DFT results

compound & symmetry & case & expt. & theory & remark & result \\
\hline
2H-silicon carbide & - & (0001) in-plane biaxial strain of +1% & unstrained SiC (P63mc): volume 10.34 Å³/atom (diffraction) & PET-OMAD-S (machine-learned potential) & - & cell volume per atom 10.6 Å³ per atom \\
Cd$_5$SnS$_2$Se$_4$ & P3m1, no. 156 & with the lattice vectors of Cd$_5$ZnS$_2$Se$_4$ & - & PBE0@PBE & - & calculated band gap 1.75 eV \\
HgCdS$_2$ & P6$_3$mc, no. 186 & - & - & HSE06@PBE & - & calculated min. direct gap 1.121 eV \\
CeSnO$_4$ & C2/c, no. 15 & - & - & PBEsol & - & cell volume per atom 12.9 Å³ per atom \\
ScGa$_2$AlN$_4$ & P-42m, no. 111 & - & - & SevenNet-0 (machine-learned potential) & - & cell volume per atom 12.1 Å³ per atom \\
MgZnO$_2$ & R3m, no. 160 & - & - & PET-MAD-S 1.6+D3(BJ) (machine-learned potential) & - & cell volume per atom 11.7 Å³ per atom \\
BaNi$_2$Hf$_2$O$_8$ & R-3, no. 148 & - & - & PBE+U & - & E$_{form}$ -2.44 eV atom⁻¹ \\
GeSb$_2$Se$_4$ & - & 2D sheet & - & LDA & doubtful: the gap is so narrow that the bands may be crossed or inverted & calculated band gap 0.02 eV \\
HfMo$_2$N$_3$ & P-3m1, no. 164 & with the lattice vectors of HfTa$_2$N$_3$ & - & PBE & - & electronic DOS in a window of about ±0.2 eV centered on the Fermi energy 0.565 states/eV per atom \\
InAlPSb & Pmm2, no. 25 & with the lattice vectors of InGaPSb & - & PBE+D2 & - & calculated band gap 0.31 eV \\
GaAl$_4$P$_4$As & R3m, no. 160 & - & - & HSE06+D3(BJ) & - & calculated min. direct gap 2.729 eV \\
Al$_3$B$_5$N$_8$ & Pmm2, no. 25 & - & - & LDA & - & calculated band gap 2.65 eV \\
SbSBr & Pnma & - & a = 8.178, b = 3.934, c = 9.7 Å (diffraction, on the paper's own axes), density 4.94 g/cm³ (298 K, X-ray) & PBE+D3(BJ) & - & lattice parameter a 8.185 Å; unit-cell parameter b 3.930 Å; c lattice constant 9.728 Å; theoretical density 4.961 g/cm3; nearest-neighbor distance averaged over all atoms 2.656 Å \\
TaNb$_2$N$_3$ & Amm2, no. 38 & - & - & PBE & - & lattice parameter a 2.888 Å; unit-cell parameter b 2.958 Å; c lattice constant 15.37 Å; theoretical density 10.34 g/cm3; nearest-neighbor distance averaged over all atoms 2.228 Å \\
α-Sn & Fd-3m & - & volume 34.19 Å³/atom (diffraction) & GFN1-xTB (tight binding) & - & cell volume per atom 34.4 Å³ per atom \\
hcp lithium & - & uniaxial strain ε = -1% along [11-20] & - & PBEsol & - & electronic DOS in a window of about ±0.2 eV centered on the Fermi energy 0.491 states/eV per atom; ⟨v$_F$⟩ 7.666 10⁵ m/s \\
In$_6$GaAlN$_8$ & Pm, no. 6 & at p = 6 GPa & - & HSE06@PBE & - & calculated band gap 1.07 eV \\
Mg$_3$Al$_2$SnO$_8$ & Cm, no. 8 & - & - & r2SCAN+D3(BJ) & doubtful: it includes the strain energy of another functional's geometry & E$_{form}$ -2.87 eV atom⁻¹ \\
W$_2$Se$_3$S & Cm, no. 8 & (100) in-plane biaxial strain of +3% & - & LDA & - & m$_h$* (harmonic average over directions) 0.641 m_e; elastic strain energy 25.17 meV atom⁻¹; mean in-plane stress σ$_∥$ (positive = tensile) 6.990 GPa \\
Mo$_3$Ru$_6$Co & P3m1, no. 156 & (0001) in-plane biaxial strain of -0.75% & - & PET-OMat-S (machine-learned potential) & - & elastic strain energy 2.463 meV atom⁻¹; mean in-plane stress σ$_∥$ (positive = tensile) -3.783 GPa \\
Ba2ScNbO6 & P4/mmm & +2% uniaxial strain along [110] & - & r²SCAN & - & average lateral strain -0.471 % \\
Bi$_3$Te$_2$Se & P3m1, no. 156 & - & - & PBE+D3(BJ) & - & E$_{form}$ -0.23 eV atom⁻¹ \\
rock salt hafnium carbide & Fm-3m, no. 225 & -3% equibiaxial strain in (001), other strain components zero & - & PBE & - & lowest zone-center optical phonon frequency (negative if imaginary) 413.2 cm^-1 \\
NiZnGa$_4$ & C2/m, no. 12 & (001) in-plane biaxial strain of -2.25% & - & PBEsol & - & cell volume per atom 15.9 Å³ per atom \\